[DFT (r2SCAN)] monoclinic AsGaNa (C2/m): crystal density = 4.250 g/cc, average nearest-neighbor distance ⟨dNN⟩ = 2.638 Å, cell length a = 10.10 Å, b lattice parameter = 3.908 Å, c = 7.617 Å, interaxial angle β in the conventional cell = 119.4 degrees
[rVV10] triclinic C₁₆H₁₁ClO (P1) (remark: doubtful): CBM effective mass = 6.22 mₑ
[hybrid DFT (HSE06)] tetragonal NiV₇ (I4/mmm): calculated electronic band gap = 0.00 eV
[rSCAN] Hg2Ge2Sb3P (C2): calculated electronic band gap = 0.00 eV
[rev-vdW-DF2] Co8Li3ZnGe4 (I4/mmm) (remark: doubtful: it includes the strain energy of another functional's geometry): enthalpy of formation = -0.07 eV/atom
[PET-OMat-S (machine-learned potential)] tetragonal SiU₃ (I4/mmm), initial space group Fmmm, No. 69: mean atomic volume = 19.1 Å³ per atom; vs experimental value: SiU3 (Pm-3m): volume = 20.52 Å³/atom (diffraction)
[HSE06+D3] orthorhombic N (Immm): maximum first-shell bond length around nitrogen = 1.102 Å
[PBEsol+D3(BJ)] orthorhombic AgCuGa₂Se₄ (Aem2): DOS within ~0.4 eV of EF = 0.063 states/eV per atom
[DFT (r2SCAN)] tetragonal HgTa₈ (I4/mmm), at the lattice parameters of Ta₈Zn: DOS within ~0.2 eV of EF = 0.731 states/eV per atom
[DFT (r2SCAN)] orthorhombic CCr₂N₃Ti₂ (Cmm2), uniaxial ε_[001] = +1.5%, ε⊥ = 0: calculated electronic band gap = 0.00 eV
[hybrid DFT (HSE06)] orthorhombic Ag₂O (Imma) (remark: doubtful: it includes the strain energy of another functional's geometry): enthalpy of formation = 0.01 eV/atom; vs experimental value: Ag2O (Pn-3m): formation enthalpy = -31 kJ/mol (298 K, Kubaschewski thermochemical tables)
[HSE12] cubic Ca₂FeHfO₆ (Fm3̄m): net magnetic moment μ = 0.20 Bohr magnetons per atom
[DFT (PBEsol)] C3NH5Cl, sheet: E_vac − E_CBM = 2.53 eV
[DFT (r2SCAN)] O₆OsRe, freestanding sheet, under an in-plane biaxial strain of +1.6% (remark: doubtful): workfunction = 6.14 eV
[MACE-MPA-0 (machine-learned potential)] rhombohedral AlAs₂B₄Sb₃ (R3m), ε_[112̄0] = +1.5%, uniaxial: strain energy per atom = 1.186 meV per atom, longitudinal stress in uniaxial tension (+) or compression (−) = 1.407 GPa
[DFT (PBEsol)] monoclinic Li₄OPb₂S₅ (Cm): enthalpy of formation = -0.80 eV/atom